With DFT (PBEsol), we obtain for c-BAs (at a pressure of 3 GPa) a lattice constant a of 4.744 Å, a density of 5.333 g/cm³, a mean distance to the nearest neighbour of 2.054 Å and a mean distance from the B site to its 4 nearest neighbours of 2.054 Å. Experiment gives BAs (F-43m) at ambient pressure a density of 5.22 g/cm³. Experiment gives BAs (cubic, F-43m) at ambient pressure a = 4.777 Å (298 K).
With DFT (PBEsol), we obtain for Fe5Pt2Ni3 (P2/m) (at 8 GPa) a lattice constant a of 6.191 Å, a lattice constant b of 2.559 Å, a lattice constant c of 7.551 Å, a density of 12.19 g/cm³, a mean distance to the nearest neighbour of 2.455 Å and a shortest distance from Fe to its first shell of neighbours of 2.422 Å.
Calculations on GeSi5C5Sn (R3) (+1% biaxial strain in the (0001) plane) with DFT (PBE) yield a lattice constant a of 5.786 Å, a lattice constant c of 16.28 Å, a density of 4.135 g/cm³, a mean distance to the nearest neighbour of 1.971 Å, a shortest distance from Sn to its first shell of neighbours of 2.223 Å and a longest distance from Sn to its first shell of neighbours of 2.281 Å.
With DFT (PBE), we obtain for cubic MgZnAl4O8 (F-43m, No. 216) (at a pressure of 10 GPa) a lattice constant a of 8.040 Å, a density of 4.161 g/cm³, a mean distance to the nearest neighbour of 1.910 Å, a shortest distance from Al to its first shell of neighbours of 1.905 Å, a longest distance from Al to its first shell of neighbours of 1.910 Å and a change in volume of -4.754 %.
With DFT (PBE), we obtain for VTaO4 (R-3m) a lattice constant a of 3.552 Å, a lattice constant c of 16.44 Å, a density of 8.204 g/cm³ and a mean distance to the nearest neighbour of 2.079 Å.
With DFT (PBEsol), we obtain for orthorhombic Ta2Cr3NbC6 (Pmmm, No. 47) (uniaxial [010] strain of -0.75%) a lattice constant a of 3.061 Å, a lattice constant b of 4.257 Å, a lattice constant c of 9.181 Å, a density of 9.478 g/cm³, a mean distance to the nearest neighbour of 2.128 Å and a shortest distance from Nb to its first shell of neighbours of 2.128 Å.
Calculations on Mo3ReS8 (Imm2) with PBE+D3(BJ) yield a lattice constant a of 3.133 Å, a lattice constant b of 24.10 Å, a lattice constant c of 5.452 Å, a density of 5.893 g/cm³, a mean distance to the nearest neighbour of 2.392 Å and a shortest distance from Mo to its first shell of neighbours of 2.397 Å.
With DFT (PBE), we obtain for tetragonal Eu2STe (P4/mmm, No. 123) a lattice constant a of 4.397 Å, a lattice constant c of 6.231 Å, a density of 6.390 g/cm³, a mean distance to the nearest neighbour of 3.109 Å, a shortest distance from Te to its first shell of neighbours of 3.109 Å and a longest distance from Te to its first shell of neighbours of 3.116 Å.
Calculations on orthorhombic Mn2BiVO6 (Cmcm, No. 63) with PBE+U yield a lattice constant a of 8.296 Å, a lattice constant b of 12.88 Å and a lattice constant c of 5.625 Å.
Calculations on monoclinic MoCrSb4 (P2, No. 3) ((010)-plane biaxial strain: -3%) with DFT (PBE) yield a lattice constant a of 5.966 Å, a lattice constant b of 3.381 Å, a lattice constant c of 6.797 Å, a density of 7.692 g/cm³, a mean distance to the nearest neighbour of 2.673 Å and a shortest distance from Cr to its first shell of neighbours of 2.664 Å.
With PBE+U, we obtain for tetragonal Ir2MnF12 (I-42d, No. 122) a lattice constant a of 7.776 Å and a lattice constant c of 16.30 Å.
With PBE+D3(BJ), we obtain for tetragonal Ge2CO2 (I-4m2, No. 119) ((001)-plane biaxial strain: -1.6%) a lattice constant a of 3.081 Å, a lattice constant c of 12.70 Å, a density of 5.217 g/cm³, a mean distance to the nearest neighbour of 1.837 Å, a shortest distance from O to its first shell of neighbours of 1.813 Å and a longest distance from O to its first shell of neighbours of 1.813 Å.
Calculations on monoclinic WSeS (Cm, No. 8) ((001)-plane biaxial strain: +2%) with PBE+D3(BJ) yield a lattice constant a of 5.685 Å, a lattice constant b of 9.840 Å, a lattice constant c of 6.456 Å, a density of 8.474 g/cm³, a mean distance to the nearest neighbour of 2.461 Å and a shortest distance from S to its first shell of neighbours of 2.414 Å.
Calculations on orthorhombic MgZnSiO4 (I2_12_12_1, No. 24) (uniaxial [010] strain of +1%) with DFT (PBEsol) yield a lattice constant a of 6.500 Å, a lattice constant b of 6.899 Å, a lattice constant c of 7.100 Å, a density of 3.792 g/cm³, a mean distance to the nearest neighbour of 1.739 Å and a shortest distance from Si to its first shell of neighbours of 1.645 Å.
With DFT (PBE), we obtain for cuprostibite (Cu2Sb) ((001)-plane biaxial strain: +0.75%) a lattice constant a of 4.063 Å, a lattice constant c of 6.104 Å, a density of 8.203 g/cm³, a mean distance to the nearest neighbour of 2.615 Å, a shortest distance from Sb to its first shell of neighbours of 2.664 Å and a longest distance from Sb to its first shell of neighbours of 2.881 Å. In the lab, unstrained Cu2Sb (P4/nmm) shows a = 4.001, c = 6.103 Å (295 K, powder XRD). In the lab, unstrained Cu2Sb (cuprostibite, P4/nmm) shows a density of 8.42 g/cm³ (calculated from cell, natural mineral, X-ray).
Calculations on Ba3HfTi2O9 (Amm2) with DFT (PBEsol) yield a lattice constant a of 4.058 Å, a lattice constant b of 17.12 Å, a lattice constant c of 5.711 Å, a density of 6.946 g/cm³ and a mean distance to the nearest neighbour of 2.139 Å.